Compound	Space group	Case	Theory	Remark	Result	experiment
Pd3Cu3Sn2	Pmm2, no. 25	-	MACE-MPA-0 (machine-learned potential)	-	cell volume per atom 16 Å3/atom	-
NaBiH6	R-3, no. 148	(0001) biaxial strain, ε = -1.5%	DFT (PBE)	doubtful	cell volume per atom 14 Å3/atom	-
PrFe4B4	P42/n, no. 86	-	DFT (PBE)	-	cell volume per atom 11 Å3/atom	-
ordered Ba0.5Ca0.5Mg2P2	P2/m, no. 10	(100) biaxial strain, ε = +3%	DFT (r2SCAN)	-	cell length a 7.185 Å; lattice constant b 4.424 Å; lattice constant c 7.679 Å; mass per unit volume 2.711 g/cc; average nearest-neighbor distance 2.710 Å; shortest Ba–X distance (X in the first shell) 3.222 Å	-
platinum(IV) sulfide (PtS2)	-	freestanding sheet	DFT (PBE)	-	in-plane ⟨Y2D⟩ 79.86 N/m	-
A15 Nb3Ir	-	(001) biaxial strain, ε∥ = +2.4%, ε⊥ = 0	DFT (r2SCAN)	-	total energy per atom referenced to zero strain 31.28 meV per atom; direction-averaged in-plane stress σip (positive for tension) 12.14 GPa	-
Mo3VS8	Pmm2	+0.5% biaxial strain in the (010) plane	GFN1-xTB (tight binding)	doubtful: it relaxed to a cell whose proportions differ from the given one's by over 8%	density of electronic states g(E) within roughly 0.4 eV on either side of the Fermi level 0.475 states/eV per atom; total energy per atom referenced to zero strain 0.492 meV per atom; direction-averaged in-plane stress σip (positive for tension) 0.779 GPa	-
MnP-type FeP	Pnma	-1.5% biaxial strain in the (001) plane	DFT (PBE)	-	largest atomic spin magnetic moment 0.627 μ_B; direction-averaged in-plane stress σip (positive for tension) -6.152 GPa	unstrained FeP (MnP-type orthorhombic, helimagnetic, Pnma): ordered moment 0.46 μB (for Fe, neutron diffraction)
BiAlO3	R3m	-	PET-OMat-S (machine-learned potential)	-	cell volume per atom 12 Å3/atom	-
lithium sulphate (Li2SO4)	Cmcm, no. 63	-	revPBE	-	electron effective mass m* 0.67 m0	-
VZrTiS6	-	freestanding sheet	DFT (PBE)	-	total magnetic moment per atom 0.1 μ_B/atom	-
ordered Sr0.2Ca0.8S	R-3m, no. 166	in the unit cell of SrCd4S5	DFT (PBEsol)	-	average nearest-neighbor distance 2.747 Å; ⟨d⟩ from the Ca site to its 6 NNs 2.736 Å	-
MgHfTa2O8	P2, no. 3	-	MACE-MPA-0 (machine-learned potential)	-	lowest zone-center optical phonon frequency (negative if imaginary) 90.39 cm^-1	-
B2 HfCo	Pm-3m, no. 221	-	DFT (PBE)	doubtful	density of electronic states g(E) within roughly 0.2 eV on either side of the Fermi level 0.755 states/eV per atom; spin polarization P close to the Fermi level 13.00 %	-
vanadium(II) fluoride (VF2)	P42/mnm, no. 136	(001) biaxial strain, ε∥ = +1%, ε⊥ = 0	DFT (PBEsol)	doubtful	lowest zone-center optical phonon frequency (negative if imaginary) 59.30 cm^-1	-
HfTi3O8	Cm	+2.4% biaxial strain in the (001) plane	DFT (PBEsol)	-	directionally averaged hole effective mass (harmonic mean) 1.374 m0; direction-averaged in-plane stress σip (positive for tension) 6.370 GPa	-